First-principles data

PBEsol run on PdPtCo2 (space group No. 47), -0.75% biaxial strain in the (001) plane finished: mean atomic volume = 12.7 Å³/atom
PBE+D3(BJ) run on PbTiCSn (space group Pmm2), at 2 GPa (remark: doubtful) finished: ⟨v_F⟩ = 4.039 10⁵ m/s
PET-MAD-S 1.6 (machine-learned potential) run on RuNiSnSi (space group Pmn21), +0.8% biaxial strain in the (100) plane finished: strain energy = 1.349 meV atom⁻¹, mean in-plane stress (negative in compression) = 1.625 GPa
PET-OMat-S+D3(BJ) (machine-learned potential) run on PtZrS2Se2, ultrathin sheet, +3% uniaxial strain in its plane, at right angles to a shortest lattice vector finished: strain energy = 4.681 meV atom⁻¹, 2D uniaxial stress σ (positive in tension) = 1.416 N/m
RPBE run on perovskite NiKF3 (space group No. 221), +0.8% biaxial strain in the (001) plane (remark: doubtful) finished: lowest Γ-point phonon frequency excluding acoustic modes (imaginary reported as negative) = 127.3 1/cm
vdW-DF-cx run on GaAuRu2 (space group No. 123) (remark: doubtful: it includes the strain energy of another functional's geometry) finished: E_f = 0.16 eV atom⁻¹
PBE run on Al3PAsSb (space group No. 156), on the lattice of Ga3PAsSb finished: lowest Γ-point phonon frequency excluding acoustic modes (imaginary reported as negative) = 55.90 1/cm
PBEsol run on SnMnAg2S4 (space group No. 121), +1% biaxial strain in the (001) plane finished: mean atomic volume = 22.7 Å³/atom
HSEsol run on Sn4S2TeSe (space group Pm) finished: calculated minimum direct band gap = 1.148 eV
revTPSS run on TiC (space group No. 186) finished: mean atomic volume = 11.7 Å³/atom; vs experiment: TiC (Fm-3m): volume = 10.13 Å³/atom (diffraction)
revPBE run on CrCdSe2 (space group No. 160) (remark: doubtful: it includes the strain energy of another functional's geometry) finished: E_f = -0.36 eV atom⁻¹
PBEsol run on α-quartz SiO2 (space group No. 154), -1.5% biaxial strain in the (11-20) plane finished: strain energy = 1.932 meV atom⁻¹, mean in-plane stress (negative in compression) = -1.426 GPa
PBEsol run on vacancy-ordered double perovskite K2TiCl6 (space group Fm-3m), +0.8% uniaxial strain along [110] finished: calculated minimum direct band gap = 2.056 eV
PBE+D3(BJ) run on AlB3N4 (space group Imm2) finished: mean atomic volume = 10.3 Å³/atom
rSCAN run on LiCo6Bi4 (space group P-6m2) (remark: doubtful: it includes the strain energy of another functional's geometry) finished: E_f = 0.42 eV atom⁻¹
r2SCAN+rVV10 run on AuIn (space group Pm-3m) (remark: doubtful) finished: ⟨v_F⟩ = 10.71 10⁵ m/s